## Zn [Fm3̄m, No. 225]
optB88-vdW results
mean density of states in a window of roughly ±0.2 eV centred on E_F: 0.321 states/eV per atom
ħω_p (directional average): 12.21 eV
product of resistivity and electron mean free path, averaged over directions: 5.523 10⁻¹⁶ Ω m²
measured: Zn (P63/mmc): plasma energy = 10 eV

## ZrPt₂S₅Se [Cm, No. 8]
r2SCAN+rVV10 results
ΔH_f: -0.87 eV/atom

## A15 Nb3Si [Pm-3n]
optB86b-vdW results
mean density of states in a window of roughly ±0.2 eV centred on E_F: 1.355 states/eV per atom

## ReRh₂ [Cmcm, No. 63], at 5 gigapascals
r2SCAN meta-GGA results
wavenumber of the lowest-lying optical phonon at the Brillouin zone centre (negative if imaginary): 104.1 1/cm

## Lu₂SbTe [P4/mmm, No. 123]
WC results
wavenumber of the lowest-lying optical phonon at the Brillouin zone centre (negative if imaginary): 35.53 1/cm

## NbAs₂ [C2/m, No. 12], +0.5% biaxial strain parallel to (001)
r2SCANh+SOC results
remark: doubtful
calculated E_g: 0.16 eV
measured: unstrained NbAs2 (C2/m): band gap = 0 eV (a metal, no gap)

## ordered Hf₁.₅Zr₀.₅NbN₃ [P6̄m2, No. 187]
MACE-MPA-0 (machine-learned potential) results
remark: without LO-TO splitting
highest optical phonon frequency at Γ: 613 1/cm

## B19 VPt [Pmma, No. 51], under uniaxial strain of -0.8% in the [010] direction
r2SCAN meta-GGA results
wavenumber of the lowest-lying optical phonon at the Brillouin zone centre (negative if imaginary): 82.18 1/cm

## NaO [Cmce, No. 64]
r2SCAN meta-GGA results
static relative permittivity: 5.0

## BaSi₆N₈O [Imm2, No. 44], -3.6% biaxial strain parallel to (001), zero out-of-plane strain
DFT (PBEsol) results
static relative permittivity: 12.1

## ordered Ga₀.₂₅Al₀.₇₅N [R3̄m, No. 166], -3% biaxial strain parallel to (0001)
PBEsol on HSE06 bands with spin–orbit coupling results
mean mobility of electrons over crystal directions at 300 K: 466.0 cm2/V·s
average electron mobility in the strained plane at 300 K: 430.1 cm2/V·s
300 K electron mobility, perpendicular to the plane of strain: 537.8 cm2/V·s
measured: Ga0.25Al0.75N (alloy, P63mc): electron mobility = 21.1 cm²/(V s) (film, 9.5e+18 carriers per cm³, n-type, Si-doped)

## ordered K₀.₅Li₀.₅TaO₃ [Pmm2, No. 25]
PET-MAD-S 1.6 (machine-learned potential) results
Voigt–Reuss–Hill shear modulus: 85.95 GPa
Young's modulus E in the Hill approximation: 217.8 GPa
Poisson's ratio (Voigt–Reuss–Hill average): 0.267
polycrystalline longitudinal sound velocity: 6.381 km s⁻¹
isotropic aggregate V_S: 3.599 km s⁻¹
Θ_D (elastic): 512.1 K